Calculated properties

In4O8Si (space group C2/m) by PBEsol (remark: doubtful: two programs disagree under PBEsol) => direction-averaged hole mass m_h (harmonic mean) 7.935 m_e
AuCaPSr (space group F-43m) by r2SCAN (remark: without LO-TO splitting) => top zone-centre optical mode 163 cm⁻¹
BaSr2SnN (space group P4/mmm) by HSE06 => bulk modulus K 39 GPa
Nb3O8Se (space group C2/m) by r2SCAN+D3(BJ) (remark: without LO-TO splitting) => top zone-centre optical mode 687 cm⁻¹
In3Sn2GeSb3 (space group R3) by vdW-DF3-opt1 => DOS within ~0.4 eV of E_F 0.390 states/eV per atom, mixing energy relative to InSnSb and InGeSb in the P3m1 structure 6.522 meV per atom
Mg2STe (space group R3m), +1.5% shear strain between [1-100] and [0001] by r2SCAN (remark: without LO-TO splitting) => top zone-centre optical mode 373 cm⁻¹
ordered Ba0.5Sr0.5Te (space group R3m) by PBEsol => bulk modulus K 33 GPa
tetragonal O3W (space group P4/ncc) by HISS => volume 14 A^3/atom [measured: volume = 13.74 Å³/atom (diffraction)]